Calculated properties

r²SCAN predicts that Lu7Ru2Te2 [Imm2] has a largest atomic moment of 0.18 μB, a magnetisation of 0.04 T, a size of the spin polarisation at Fermi level of 16 % and a lead of parallel spins over the best other order of 0.0 meV per magnetic atom. r²SCAN gives Fe2Mn2GeP [No. 174] a largest atomic moment of 3.21 μB, a magnetisation of 1.49 T, a size of the spin polarisation at Fermi level of 56 % and a lead of parallel spins over the best other order of 60 meV per magnetic atom. In experiments on Fe3Ge (Ni3Sn type (D019), P63/mmc), the saturation moment per atom is 1.65 μB (extrapolated to 0 K). In experiments on Fe3Ge (Pm-3m), the ordered moment is 2.2 μB (for Fe, magnetization and Mossbauer spectroscopy). r²SCAN gives Fe3Ge [No. 139] a largest atomic moment of 2.70 μB, a magnetisation of 1.84 T, a size of the spin polarisation at Fermi level of 37 % and a lead of parallel spins over the best other order of 123 meV per magnetic atom. r²SCAN predicts that MnErSi [No. 62] (remark: 4f moments left out) has a largest atomic moment of 3.56 μB, a magnetisation of 0.00 T, a size of the spin polarisation at Fermi level of 0.0 % and a lead of parallel spins over the best other order of -129 meV per magnetic atom. r2SCAN+rVV10 predicts that WAgCs2Cl6 [No. 225] has a largest atomic moment of 1.80 μB, a magnetisation of 0.00 T and a lead of parallel spins over the best other order of -5 meV per magnetic atom. GGA-PBE gives MnS3 [No. 12] a largest atomic moment of 1.92 μB, a magnetisation of 0.33 T, a size of the spin polarisation at Fermi level of 79 % and a lead of parallel spins over the best other order of 7 meV per magnetic atom. r2SCAN+U predicts that ReNiF6 [No. 225] has a largest atomic moment of 1.78 μB, a magnetisation of 0.47 T and a lead of parallel spins over the best other order of 12 meV per magnetic atom. r²SCAN predicts that PuB6 [Pm-3m] has a largest atomic moment of 5.10 μB, a magnetisation of 0.00 T, a size of the spin polarisation at Fermi level of 0.0 % and a lead of parallel spins over the best other order of -92 meV per magnetic atom. When InMnCu2 (Fm-3m) is measured, the saturation magnetisation is 0.77 T (low temperature, T to 0 K). r²SCAN gives Heusler InMnCu2 a largest atomic moment of 3.98 μB, a magnetisation of 0.80 T, a size of the spin polarisation at Fermi level of 23 % and a lead of parallel spins over the best other order of 54 meV per magnetic atom. r²SCAN gives Ni6GdLa2 [No. 164] a largest atomic moment of 7.09 μB, a magnetisation of 0.58 T, a size of the spin polarisation at Fermi level of 1 % and a lead of parallel spins over the best other order of 0.0 meV per magnetic atom. r2SCAN+U gives Tc3Cr3La5O18 [No. 1] a largest atomic moment of 2.33 μB, a magnetisation of 0.00 T and a lead of parallel spins over the best other order of -129 meV per magnetic atom. r2SCAN+U predicts that TiAgF6 [No. 14] has a largest atomic moment of 0.47 μB, a magnetisation of 0.00 T and a lead of parallel spins over the best other order of -66 meV per magnetic atom. GGA-PBE predicts that Mn2Gd5O12 [No. 12] has a largest atomic moment of 6.80 μB, a magnetisation of 1.20 T, a size of the spin polarisation at Fermi level of 100 % and a lead of parallel spins over the best other order of -2 meV per magnetic atom. r²SCAN gives CoZrScSi2 [No. 12] (remark: the magnetic order is undecided) a largest atomic moment of 0.89 μB, a magnetisation of 0.18 T, a size of the spin polarisation at Fermi level of 21 % and a lead of parallel spins over the best other order of 0.4 meV per magnetic atom. r2SCAN+U predicts that WFeMn2O6 [No. 1] has a largest atomic moment of 4.17 μB, a magnetisation of 0.00 T and a lead of parallel spins over the best other order of -31 meV per magnetic atom. r²SCAN gives GaMnCa [No. 129] a largest atomic moment of 3.96 μB, a magnetisation of 0.68 T, a size of the spin polarisation at Fermi level of 58 % and a lead of parallel spins over the best other order of 12 meV per magnetic atom.